CoPtNi$_5$ (#160) | PBEsol | density of states within about 0.2 eV of the Fermi level 1.443 states/eV per atom | spin polarisation near the Fermi level -75.14 % | largest spin moment on one atom 1.739 μB
W$_3$Si$_2$ (#127), (001) plane strained biaxially by +1% | HISS+SOC | volume 14.1 Å³/atom
InGaB2N4 (P1) | r2SCAN | volume 9.2 Å³/atom
Rb$_2$MnCl$_6$ (#225), moments at tetrahedral angles | LDA | magnetic moment 0.00 μB/atom
strontium dichloride (#164) | GW (G₀W₀@PBE) | calculated band gap 7.79 eV [expt.: SrCl2 (Fm-3m): band gap 7.5 eV (Cl K and L2)]
Ti$_3$Ga$_7$ (#12) | SG4 | volume 15.2 Å³/atom
Mg$_7$CuO$_8$ (#166), pressure: 15 GPa | mBEEF | density of states within about 0.4 eV of the Fermi level 0.159 states/eV per atom | spin polarisation near the Fermi level -99.99 % | largest spin moment on one atom 0.663 μB
orthorhombic MnCoSi (Pnma), -1% uniaxial strain along [010] | MACE-MPA-0 (machine-learned potential) | volume 11.9 Å³/atom [expt.: unstrained MnCoSi (Pnma): volume 12.34 Å³/atom (diffraction)]
Hg$_2$Zn$_3$S$_2$Te$_3$ (#160), under uniaxial strain of +3% in the [1$\bar{1}$00] direction, other dimensions fixed | MACE-MPA-0 (machine-learned potential) | energy relative to the unstrained cell 4.810 meV/atom | uniaxial stress, positive in tension 1.656 GPa
Tl$_4$SnSe$_8$ (#160) | SCAN+rVV10 | calculated band gap 0.00 eV
Heusler MnCo2Sb (Fm-3m) | SevenNet-0 (machine-learned potential) | formation energy -0.12 eV/atom
CrRuIrGa (#160), ε_[1$\bar{1}$00] = +1%, uniaxial | r2SCAN | calculated band gap 0.00 eV
TiS2 (C2/m) | HSE06 | density 2.841 g/cm³ | mean distance to the nearest neighbour 2.303 Å | lattice constant a 14.64 Å | lattice constant b 4.746 Å | lattice constant c 7.860 Å | β of the conventional cell 106.5 ° [expt.: TiS2 (hexagonal, P-3m1): density 3.22 g/cm³]
Hf3NbRu3Co (Amm2) | BEEF-vdW | magnetic moment 0.20 μB/atom
IrAl$_2$ (#225), under uniaxial strain of +2% in the [111] direction, other dimensions fixed | WC | density of states within about 0.2 eV of the Fermi level 0.424 states/eV per atom | mean Fermi velocity 8.378 10⁵ m/s
Cu2FeAlO4 (P-3m1), +3% biaxial strain in the (10-10) plane | MS-B86bl | largest spin moment on one atom 0.998 μB
TiV$_2$Cr (#225) | r2SCAN | bulk modulus 184 GPa
TiRu$_2$Ni$_3$Al$_4$ (#99) | SevenNet-0 (machine-learned potential) | bulk modulus 184 GPa
Ru4NiAl5 (C2/m) | PET-MAD-S 1.6 (machine-learned potential) | volume 13.0 Å³/atom
tetraindium triselenide (#166), lattice parameters set to Bi$_4$Se$_3$ values | PBEsol | calculated band gap 0.00 eV [expt.: unstrained In4Se3 (orthorhombic, Pnnm): band gap 0.64 eV (direct)]
ThCu$_2$Sb$_2$ (#164), (0001) plane strained biaxially by +1.5% | r2SCAN | volume 24.1 Å³/atom
MgMoF$_6$ (#163) | HSE12s | magnetic moment 0.25 μB/atom
HfSeS$_4$ (#10) | rev-vdW-DF2 | volume 21.8 Å³/atom
Ba$_3$CaO$_4$ (#65) | revM11 | calculated smallest direct gap 8.401 eV